Calculated properties

Calculations on cubic spinel zinc gallate with WC yield a calculated band gap of 2.46 eV.

With HSE06 hybrid DFT, we obtain for MgCu (space group P4/mmm) a calculated band gap of 0.00 eV.

Calculations on In4LaY (space group F-43m) with HSE03 yield a calculated band gap of 0.00 eV.

Calculations on HfZr5C3N3 (space group P3m1) (on the lattice of HfNb5C3N3) with HSE03+SOC yield a calculated band gap of 0.00 eV.

Calculations on w-boron nitride ([1-100], [11-20] shear strain component = +2.25%) with HISS yield a calculated band gap of 7.19 eV. Experiment gives unstrained BN (hexagonal, P63/mmc) a band gap of 5.9 eV (direct).

With evGW0@r²SCAN, we obtain for BGa2InP4 (space group R3m) a calculated band gap of 0.95 eV.

Calculations on La6MoO12 (space group R-3) (at a pressure of 4 GPa) with DFT (PBEsol) yield a calculated band gap of 2.41 eV.

With WC, we obtain for RbS2Y (space group R-3m) (with the lattice vectors of CsYS2) a calculated band gap of 2.23 eV. As measured, RbS2Y (R-3m) has a band gap of 4.04 eV (doped, band edge in photoluminescence excitation).